First-principles data

| Crystal | Space group | Theory | Remark | Bulk modulus [GPa] | observed |
|---|---|---|---|---|---|
| Cu | Fm-3m | MS2 | - | 168 | bulk modulus = 140 GPa (cold-drawn) |
| CaZn₂ | Imma | SCAN | - | 52 | - |
| zinc-blende GaAs | F-43m | r²SCAN+D4 | - | 75 | bulk modulus = 75 GPa (cubic) |
| calcite-type cadmium(II) carbonate | - | r²SCAN0, Reuss's bound, as under hydrostatic pressure | - | 105 | bulk modulus = 97 GPa |
| C49 zirconium disilicide | - | rev-vdW-DF2 | - | 128 | - |
| lanthanum hexaboride | Pm-3m | vdW-DF2 | - | 165 | bulk modulus = 173 GPa (CaB6 type) |
| H₂Mg₇O₁₆Si₄ | C2 | vdW-DF-cx | - | 137 | Mg1.75SiH0.5O4 (alloy, hydrous wadsleyite, Imma): bulk modulus = 153 GPa (single crystal, isothermal, K' fixed at 4, high-pressure X-ray diffraction) |
| calcite CaCO3 | R-3c | optB86b-vdW | - | 81 | bulk modulus = 73.5 GPa |
| potassium lead chloride | P2₁/c | r²SCAN+D3 | it relaxed far from the starting structure | 28 | - |
| calcite-type manganous carbonate | - | HSEsol, Reuss's bound, as under hydrostatic pressure | - | 111 | bulk modulus = 108 GPa (compression equation of state) |
| CsCl-type TmCd | Pm-3m | SCAN | - | 69 | - |
| CsCl-type caesium bromide | Pm-3m | rVV10 | - | 19 | bulk modulus = 15.93 GPa (cesium chloride, single crystal, from stiffness constants) |
| YAP (yttrium monoaluminate) | - | DFT-LDA | - | 217 | bulk modulus = 192 GPa |
| dimorphite (tetraarsenic trisulfide) | - | optB88-vdW | - | 11 | bulk modulus = 17 GPa (β, 298 K, isothermal) |
| fcc strontium | - | revPBE+D3 | - | 12 | bulk modulus = 12.4 GPa (quoted experiment) |
| Th3P4-type La₃S₄ | - | revPBE | - | 66 | bulk modulus = 74 GPa |
| Ni₃Sn₄ | C2/m | BLYP | - | 75 | - |
| rhombohedral diantimony tritelluride | R-3m | optB88-vdW | - | 27 | bulk modulus = 30.2 GPa (powder, high-pressure X-ray diffraction) |
| C₂CaK₂O₆ | R-3m | revPBE+D3 | - | 45 | bulk modulus = 48.8 GPa (single crystal, 298 K, single-crystal synchrotron XRD in helium to 6 GPa) |
| hexagonal cadmium(II) selenide | - | r²SCAN+rVV10, Reuss's bound at 300 K | - | 53 | bulk modulus = 55 GPa |
| Ni2Si | Pnma | BLYP | it relaxed far from the starting structure | 156 | bulk modulus = 147 GPa (Pbnm, third-order Birch-Murnaghan fit to 75 GPa, X-ray diffraction) |
| barite (barium sulphate) | - | revTPSS | - | 53 | bulk modulus = 52.9 GPa (orthorhombic, single crystal, 288 K, Reuss value from single-crystal elastic constants) |
| Na₃Li(SO₄)₂·6H₂O | R3c | r2SCAN meta-GGA | - | 34 | - |
| bismuth orthosilicate | I-43d | BEEF-vdW | - | 53 | - |